Calculated properties

compound, symmetry, system, functional, remark, result, experiment
RuTa2, P-3m1, -, DFT-r2SCAN, -, density of states within about 0.2 eV of the Fermi energy 0.349 states/eV per atom, -
BaHfAs2O8, C2/m, -, DFT-HSE06, -, calculated direct band gap 6.156 eV, -
Al4Ga2P5As, Cm, -, DFT-PBEsol, -, calculated Eg 1.3 eV, -
Pt5ScP, P4/mmm, -, DFT-r2SCAN, -, calculated Eg 0.0 eV, -
Co5Ta4Ti, P4/mmm, -, DFT-PBEsol, -, D_calc 13.21 g/cm^3; average nearest-neighbor distance ⟨dNN⟩ 2.586 Å; unit-cell edge length a 2.797 Å; lattice constant c 17.14 Å; average of the 8 shortest interatomic distances from the Co site 2.619 Å, -
Ga5NiTaTi, P4/mmm, -, DFT-PBEsol, -, frequency of the lowest Γ-point optical mode (negative values denote imaginary frequencies) 57.91 cm⁻¹, -
Pb3Pt2, P-3m1, -, AM05, -, C33 94.10 GPa; C44 25.60 GPa; νH 0.399; isotropic aggregate VP 2.812 km s⁻¹; polycrystalline shear wave velocity 1.155 km s⁻¹; Debye characteristic temperature from elastic data 135.3 K, -
Al4Ru5Ti, P4/mmm, -, DFT-r2SCAN, -, unit-cell edge length a 3.010 Å; lattice constant c 14.93 Å; D_calc 8.116 g/cm^3; average nearest-neighbor distance ⟨dNN⟩ 2.595 Å; minimum distance from Ti to its nearest neighbors 2.618 Å; longest Ti bond length in the first coordination shell 2.618 Å, -
ZnCa2AsSb, Cmc21, -, DFT-HSE06, -, V/N 26 Å³/atom, -
ZnSiO3 (zinc metasilicate), R3c, -, DFT-PBEsol, -, D_calc 5.566 g/cm^3; average nearest-neighbor distance ⟨dNN⟩ 1.824 Å; unit-cell edge length a 4.858 Å; lattice constant c 12.39 Å; average of the 6 shortest interatomic distances from the Si site 1.809 Å, "ZnSiO3 (ilmenite, R-3): density = 5.253 g/cm³ (X-ray density, powder X-ray diffraction)"
PtO, P42/m, -, TASK, -, density of states within about 0.4 eV of the Fermi energy 0.280 states/eV per atom, -
Ir2ZrSiGe, I4mm, -4.5% uniaxial strain along [001], DFT-PBEsol, -, density of states within about 0.4 eV of the Fermi energy 0.380 states/eV per atom; energy difference ΔE with respect to the unstrained lattice 30.63 meV atom⁻¹; longitudinal stress in uniaxial tension (+) or compression (−) -13.72 GPa, -
C8H5ClN4, P-1, at 3 GPa, r2SCAN+D3(BJ), -, frequency of the lowest Γ-point optical mode (negative values denote imaginary frequencies) 39.60 cm⁻¹, -
SnAgSb, P3m1, +0.5% biaxial strain in the (0001) plane, DFT-PBEsol, -, V/N 24 Å³/atom, -
Rh2CoGe, I4/mmm, -, DFT-r2SCAN, doubtful: it relaxed to a cell whose proportions differ from the given one's by over 8%, C12 126.0 GPa; C13 206.2 GPa; C33 263.9 GPa; C44 111.2 GPa; maximum local spin moment 2.047 μ_B; νH 0.351, -
MgCu2TiTe4, I-4, -, MACE-MPA-0 (machine-learned potential), -, G_Hill 10.50 GPa; isotropic Young's modulus in the Voigt–Reuss–Hill (VRH) scheme 29.12 GPa; C11 53.28 GPa; C12 37.10 GPa; C13 38.04 GPa; C33 51.33 GPa, -
Zn4SbP3Br4, Cm, -, PBEsol0, -, calculated Eg 1.8 eV, -
GaRuMnNb, F-43m, -3% biaxial strain in the (001) plane, DFT (LDA), -, magnetic moment 0.2 Bohr magnetons per atom, -
ZnHg3Cd2S6, Cm, at 4 GPa, DFT-HSE06, -, unit-cell edge length a 14.98 Å; b lattice parameter 4.032 Å; lattice constant c 9.654 Å; D_calc 6.405 g/cm^3; average nearest-neighbor distance ⟨dNN⟩ 2.444 Å, -
SnTaHfTe6, P3m1, -, rev-vdW-DF2, -, V/N 30 Å³/atom, -
Zn3Hg2SSe4, R3m, -, DFT-r2SCAN, -, calculated Eg 0.4 eV, -
InAl5N6, P2/m, -, DFT-PBEsol, -, V/N 9 Å³/atom, -
Pt3Au4, Imm2, -, PET-OMat-S (machine-learned potential), -, V/N 17 Å³/atom, -
Si3C2Sn, P3m1, -0.75% biaxial strain in the (0001) plane, DFT-PBEsol, -, density of states within about 0.4 eV of the Fermi energy 0.164 states/eV per atom; energy difference ΔE with respect to the unstrained lattice 1.587 meV atom⁻¹; avg. in-plane stress (+ = tension) -2.106 GPa, -
Cu11Ru, C2/m, -, DFT-r2SCAN, -, D_calc 9.478 g/cm^3; average nearest-neighbor distance ⟨dNN⟩ 2.513 Å; unit-cell edge length a 8.502 Å; b lattice parameter 7.737 Å; lattice constant c 4.353 Å; interaxial angle β in the conventional cell 101.8 degrees, -
Zr4N3, Cmmm, +2.4% biaxial strain in the (001) plane, r2SCAN+rVV10, -, density of states within about 0.2 eV of the Fermi energy 0.430 states/eV per atom, -
SnNiAuAg, P3m1, -, HSEsol, -, calculated Eg 0.0 eV, -
Fe2P (diiron phosphide), I4/mcm, -, DFT-r2SCAN, -, calculated Eg 0.0 eV, "Fe2P (P-62m): band gap = 0 eV (metallic, no gap)"
C8H8Fe2N8O4S2, P-1, at 0.5 GPa, PET-OMat-S+D3(BJ) (machine-learned potential), doubtful: a label or description may not fit the structure that was computed, frequency of the lowest Γ-point optical mode (negative values denote imaginary frequencies) 48.62 cm⁻¹, -
AlGa4As5, I-4, -, DFT-r2SCAN, -, average electron effective mass 0.07 mₑ, -
Ga2In2ScN5, Immm, -, DFT-PBEsol, -, B0 201 GPa, -
Cu4Ru2NbTa, Pmm2, -2% uniaxial strain along [001], PET-OMAD-S (machine-learned potential), -, V/N 13 Å³/atom, -